{"formula": "Ti2CoP", "sg": "Amm2", "xc": "DFT-HSE06", "calculated energy band gap [eV]": 0.0}
{"formula": "tetragonal scheelite bismuth orthovanadate", "sg": "No. 88", "case": "+2% (001) biaxial strain, out-of-plane dimension fixed", "xc": "DFT-r2SCAN", "calculated energy band gap [eV]": 2.5}
{"formula": "rhombohedral TaNb₂B₆", "sg": "No. 166", "xc": "HISS+SOC", "calculated energy band gap [eV]": 0.0}
{"formula": "monoclinic digallium triselenide", "sg": "No. 9", "case": "with the lattice vectors of Ga₂S₃", "xc": "HSE12", "calculated energy band gap [eV]": 2.4, "experimental value": "unstrained Ga2Se3 (β, Cc): band gap = 2.04 eV (77 K, indirect, electroabsorption)"}
{"formula": "Lu2Se3", "sg": "P21/m", "xc": "DFT-HSE06", "calculated energy band gap [eV]": 1.6}
{"formula": "tetragonal Cu₂GaBS₄", "sg": "No. 82", "case": "+1.5% axial strain in the [100] direction", "xc": "LC-ωPBE", "calculated energy band gap [eV]": 7.8}
{"formula": "tetragonal Al₄SnSb", "sg": "No. 123", "xc": "HISS+SOC", "calculated energy band gap [eV]": 0.0}
{"formula": "scheelite-type lead(II) molybdate", "xc": "DD-RSH-CAM", "calculated energy band gap [eV]": 4.5}
{"formula": "tetragonal AgHg₂GaO₄", "sg": "No. 121", "xc": "MS1", "calculated energy band gap [eV]": 0.0}
{"formula": "LuGaO3", "sg": "R-3c", "xc": "HISS", "calculated energy band gap [eV]": 6.9}
{"formula": "irarsite (IrAsS)", "sg": "No. 198", "xc": "DFT-PBEsol", "calculated energy band gap [eV]": 1.4}
{"formula": "tetragonal CdHgS₂", "sg": "No. 122", "xc": "DFT-HSE06", "calculated energy band gap [eV]": 1.2}
{"formula": "monoclinic Cd₂PbHgSTe₃", "sg": "No. 6", "xc": "DFT-r2SCAN", "calculated energy band gap [eV]": 0.5}
{"formula": "gallium(III) antimonide", "case": "+4.5% shear deformation between [110] and [001]", "xc": "LDA (VWN)", "calculated energy band gap [eV]": 0.0, "experimental value": "unstrained GaSb (zincblende, F-43m): band gap = 0.81 eV (4 K)"}
{"formula": "orthorhombic Rb₂TlI₃", "sg": "No. 71", "case": "(001)-plane biaxial strain: +0.75%", "xc": "evGW0@r²SCAN", "calculated energy band gap [eV]": 5.7}
{"formula": "orthorhombic TiMoCo₂", "sg": "No. 65", "xc": "DFT-HSE06", "calculated energy band gap [eV]": 0.0}
{"formula": "Mg2OS", "sg": "Pmmn", "xc": "DFT-PBEsol", "calculated energy band gap [eV]": 3.2}
{"formula": "tetragonal ditantalum silicide", "sg": "No. 140", "case": "(001)-plane biaxial strain: -3%", "xc": "DFT-PBEsol", "calculated energy band gap [eV]": 0.0, "experimental value": "unstrained Ta2Si (I4/mcm): band gap = 0 eV (metallic, no gap)"}
{"formula": "cubic Re₃Si", "sg": "No. 223", "xc": "DFT (LDA)", "calculated energy band gap [eV]": 0.0}
{"formula": "triclinic Mn₂As₃P₅", "sg": "No. 1", "xc": "mBJ", "calculated energy band gap [eV]": 0.5}
{"formula": "orthorhombic Mg₅S₃Te₂", "sg": "No. 44", "xc": "PBEsol+D3", "calculated energy band gap [eV]": 1.6}
{"formula": "Hf3Te2", "sg": "I4/mmm", "case": "+1.5% biaxial strain in the (001) plane", "xc": "HSE06+D3(BJ)", "calculated energy band gap [eV]": 0.0}
{"formula": "trigonal HfTi₂Pt₉", "sg": "No. 164", "xc": "r²SCAN-L", "calculated energy band gap [eV]": 0.0}
{"formula": "NaAcTe2", "sg": "R-3m", "xc": "DFT-HSE06", "calculated energy band gap [eV]": 2.3}
{"formula": "orthorhombic Ga₃AlPAs₃", "sg": "No. 25", "case": "+1.5% axial strain in the [010] direction", "xc": "r²SCAN+D3(BJ)", "calculated energy band gap [eV]": 1.3}
{"formula": "tetragonal InGa₂P₃", "sg": "No. 119", "case": "(001)-plane biaxial strain: -2.4%", "xc": "PBEsol+D3", "calculated energy band gap [eV]": 1.2}
{"formula": "tetragonal Ag₂CdGeSe₄", "sg": "No. 121", "case": "with the lattice vectors of Ag₂CdSnSe₄", "xc": "DFT-r2SCAN", "calculated energy band gap [eV]": 0.2}
{"formula": "zinc-blende GaAs", "sg": "F-43m", "case": "+4.5% uniaxial strain along [001], other dimensions held", "xc": "r²SCANh", "calculated energy band gap [eV]": 1.0, "experimental value": "unstrained GaAs (cubic, F-43m): band gap = 1.42 eV (direct)"}
{"formula": "rhombohedral SnGe₄", "sg": "No. 160", "case": "-1.6% axial strain in the [0001] direction", "xc": "DFT-HSE06", "calculated energy band gap [eV]": 0.0}
{"formula": "monoclinic BaTiTa₂O₈", "sg": "No. 12", "xc": "Hartree-Fock", "calculated energy band gap [eV]": 13.5}
{"formula": "Ba3SrLi3AgAs4", "sg": "Cm", "xc": "DFT-HSE06", "calculated energy band gap [eV]": 1.3}
{"formula": "trigonal AgIn₂GaF₆", "sg": "No. 164", "xc": "DFT-r2SCAN", "calculated energy band gap [eV]": 3.1}